Computed values

* WGeSi(010) in Cm, 9.2 Å thick layer: GGA-PBEsol vacuum work function 4.47 eV
* NiGe, (100) film, about 8 Å thick, with Al for the outermost Ge: GGA-PBE vacuum work function 4.24 eV
* FeSi-type RuSi(001), 7.0 Å thick layer: HSE vacuum work function 4.76 eV
* rock-salt HfN(001), 13.5 Å thick layer: GGA-PBEsol (remark: doubtful) vacuum work function 2.37 eV [lab value: HfN (Fm-3m): work function 3.7 eV]
* manganese platinum arsenide (MnPtAs) in F-43m, (110) facet, 10.5 Å thick layer: GGA-PBE vacuum work function 4.57 eV
* Ti3MoSi2C6(100) in C2, 14.5 Å thick layer: GGA-PBEsol vacuum work function 3.94 eV
* MoIr intermetallic in R-3m, (10-10) facet, 3.9 Å thick layer: GGA-PBEsol vacuum work function 4.82 eV
* tungsten nitride (WN), (11-20)-oriented film, thickness ~7 Å, Ta replacing the outermost W atoms: vdW-DF-cx vacuum work function 4.10 eV
* cobalt phosphide (CoP2) in P21/c, (010) facet, 8.3 Å thick layer: r2SCAN+rVV10 vacuum work function 5.31 eV
* TaMo4 intermetallic in R-3m, (0001) facet, 9.1 Å thick layer: GGA-PBEsol vacuum work function 4.07 eV
* 2H-VS2 in P63/mmc, 2D sheet, 2 monolayers: vdW-DF vacuum work function 5.91 eV
* HfTiS2Se2 in P2/m, 2D sheet, 3 monolayers: WC (remark: doubtful) vacuum work function 5.60 eV
* rhodium silicide (RhSi) in P21/c, (001) facet, 5.1 Å thick layer: RPBE vacuum work function 4.45 eV
* niobium selenide (NbSe2), neutral missing Nb atom (VNb) in a sheet, periodic cell with 36 atoms: GGA-PBEsol vacuum work function 5.51 eV
* MnP-type PtGe(100) in Pnma, 11.5 Å thick layer: GGA-PBEsol vacuum work function 4.85 eV
* nickel silicide (NiSi) in Pmmn, (010) facet, 6.5 Å thick layer: GGA-PBE vacuum work function 4.93 eV [lab value: NiSi (Pnma): work function 4.82 eV]
* Si5C2Ge3(010) in Cm, 5.3 Å thick layer: r²SCAN (remark: doubtful: the cell's symmetry or starting geometry may have kept it from a lower structure) vacuum work function 5.16 eV
* MgSc2Al intermetallic, (110)-oriented film, thickness ~7 Å, Cd replacing the outermost Mg atoms: GGA-PBEsol vacuum work function 3.96 eV
* L10 NiCu(110) in P4/mmm, 7.0 Å thick layer: GGA-PBEsol vacuum work function 4.94 eV
* B20 MnSi(001) in P213, 4.5 Å thick layer: r²SCAN vacuum work function 4.39 eV
* CoPdNi, (11-20) film, about 8 Å thick, with Pt for the outermost Pd: PW91 vacuum work function 4.46 eV
* tantalum silicide (Ta2Si) in I4/mcm, (101) facet, 5.8 Å thick layer: GGA-PBEsol vacuum work function 3.99 eV
* Au(001) in Fm-3m, 10.2 Å thick layer: GGA-PBE vacuum work function 5.14 eV [lab value: work function 5.47 eV (fcc, single crystal, (001) face)]
* hafnium tin selenide (Hf3SnSe8) in P-3m1, 2D sheet, 2 monolayers: r2SCAN+rVV10 vacuum work function 6.09 eV
* B2 NiAl in Pm-3m, (110) surface, 8.2 Å film: revPBE vacuum work function 4.49 eV [lab value: work function 4.81 eV (CsCl structure (B2), (110) face, photoemission low-energy cutoff)]
* titanium platinum silicide (TiPtSi2), (010)-oriented film, thickness t ≈ 9 Å (ordered-cell indices), Ge substitution at the outermost Si sites: GGA-PBE vacuum work function 4.54 eV
* CoCu intermetallic in R-3m, (11-20) facet, 8.6 Å thick layer: GGA-PBEsol vacuum work function 4.58 eV
* Mn(001) in Fm-3m, 7.0 Å thick layer: LDA (remark: doubtful) vacuum work function 4.94 eV [lab value: Mn (I-43m): work function 4 eV]
* AlSb, neutral Al-on-Sb antisite in a sheet, 36-atom cell: r²SCAN (remark: doubtful) vacuum work function 4.13 eV
* zirconium titanium nitride (ZrTi2N3) in Immm, (001) facet, 9.3 Å thick layer: GGA-PBE vacuum work function 3.36 eV
* strontium gold silicide (SrAuSi3) in I4mm, (100) facet, 8.8 Å thick layer: r²SCAN vacuum work function 3.73 eV
* body-centered cubic Mo(111), 4.5 Å thick layer: GGA-PBEsol vacuum work function 3.98 eV [lab value: work function 4.55 eV (bcc, single crystal, (111) face)]